Relaxed structures from a DFT study of interstitial H in ZnSe (F-43m)

They can include metastable forms and reference structures, such as a clean host or a free molecule. Learned potentials proposed many of the starting structures, and made any amorphous part.

A periodic cell (HSe27Zn27, charge +1), relaxed in r2SCAN with forces of up to 0.25 eV/Å left:
55
Lattice="-8.4998 0 8.4998 0 8.4998 8.4998 -8.4998 8.4998 0" pbc="T T T"
Zn -5.649 5.637 0.033
Zn -2.72 0.059 2.771
Zn -2.83 5.621 2.84
Zn -5.66 8.46 2.843
Zn -8.507 11.27 2.839
Zn -5.649 2.807 2.852
Zn -8.472 5.638 2.852
Se -4.235 4.204 4.266
Se -7.067 7.041 4.267
Se -9.881 9.888 4.294
Zn -5.662 5.621 5.669
Zn -8.453 8.467 5.688
Zn -2.819 8.463 5.681
Zn -11.315 11.326 5.685
Zn -5.618 11.272 5.691
Zn -8.515 14.158 5.681
Zn -5.74 0.062 5.783
Zn -11.226 5.544 5.777
Se -7.074 4.202 7.096
Se -4.243 7.034 7.08
Se -9.889 7.071 7.115
Se -12.711 9.889 7.117
Se -7.061 9.885 7.108
Se -9.894 12.714 7.107
Zn -8.516 5.616 8.486
Zn -11.319 8.47 8.549
Zn -5.622 8.47 8.482
Zn -14.166 11.272 8.493
Zn -8.476 11.313 8.524
Zn -2.814 11.288 8.512
Zn -11.32 14.158 8.482
Zn -8.494 16.958 8.51
Se -9.903 4.201 9.931
Se -12.734 7.042 9.937
Se -7.109 7.079 9.891
Se -15.574 9.866 9.928
Se -9.895 9.887 9.938
Se -4.243 9.876 9.929
Se -12.709 12.673 9.903
Se -7.063 12.711 9.94
Se -9.901 15.527 9.928
Zn -6.062 5.234 10.94
Zn -8.521 8.47 11.376
Zn -11.315 11.272 11.38
H -13.382 14.903 12.108
Se -9.919 7.034 12.759
Se -12.738 9.858 12.764
Se -7.076 9.877 12.756
Se -15.595 12.672 12.794
Se -9.895 12.702 12.759
Se -12.517 15.744 12.989
Zn -8.494 11.29 14.185
Se -9.905 9.866 15.596
Se -12.74 12.702 15.612
Se -15.574 15.526 15.604
